DFT results

According to DFT-r2SCAN, V3Cr3Ge2 (vanadium chromium germanide) in #155 has a volume of 13 Å³/atom.

According to DFT-r2SCAN, Nb2OF5 in I4/mmm has a volume of 17 Å³/atom.

According to DFT-PBEsol, Sc2AsS in #166 has a volume of 18 Å³/atom.

According to DFT-r2SCAN, ScInS3 in Fddd has a volume of 22 Å³/atom.

At the DFT-r2SCAN level, Lu3AlO6 in Cmc21 shows a volume of 12 Å³/atom.

At the DFT-r2SCAN level, fluorite CdF2 shows a volume of 13 Å³/atom. As measured, it has a volume of 13.03 Å³/atom (diffraction).

At the r2SCAN+U level, Er2NpO6 (erbium neptunium oxide) in #136 shows a volume of 14 Å³/atom.

At the DFT-r2SCAN level, La2MgO2Se2 in P42/nmc shows a volume of 22 Å³/atom.

At the DFT-r2SCAN level, 2H delafossite CuAlO2 shows a volume of 10 Å³/atom. Experimentally, it has a volume of 9.99 Å³/atom (diffraction).

At the DFT-r2SCAN level, the Hf-Mo-Zn compound HfMoZn4 in #216 shows a volume of 15 Å³/atom.

At the r2SCAN+rVV10 level, Sr2Ta2O7 in Cmc21 shows a volume of 14 Å³/atom. When it is measured, the volume is 13.84 Å³/atom (diffraction).

At the r2SCAN+rVV10 level, ScSnO2 (scandium tin oxide) in #166 shows a volume of 15 Å³/atom.

According to DFT-r2SCAN, LiIn7Nb8F48 (lithium indium niobium fluoride) in #148 has a volume of 19 Å³/atom.

At the DFT-r2SCAN level, Pt2Si3 (platinum silicide) in #194 shows a volume of 16 Å³/atom.

According to HSEsol, Ag11CuAl12Se12S12 in #1 has a volume of 22 Å³/atom.

At the DFT-HSE06 level, KSrP (potassium strontium phosphide) in #62 shows a volume of 32 Å³/atom.

According to r2SCAN+rVV10, Sr2Pd3In in R-3m has a volume of 22 Å³/atom.

At the r2SCAN+rVV10 level, Ni3GeTe2 in P63/mmc shows a volume of 18 Å³/atom.

According to r2SCAN+rVV10, Ag2HgSnTe3S in #8 has a volume of 31 Å³/atom.

According to DFT-r2SCAN, CdTi2O5 (cadmium titanium oxide) in #63 has a volume of 12 Å³/atom.

At the HSEsol level, ordered Tl6Mg0.75Cd0.25Cl8 in #221 shows a volume of 33 Å³/atom.

According to DFT-r2SCAN, ZnSnP4O12 in C2/c has a volume of 14 Å³/atom.

According to DFT-r2SCAN, YScSi2O7 in C2 has a volume of 12 Å³/atom.

At the DFT-r2SCAN level, CuHg2Te3 in Imm2 shows a volume of 31 Å³/atom.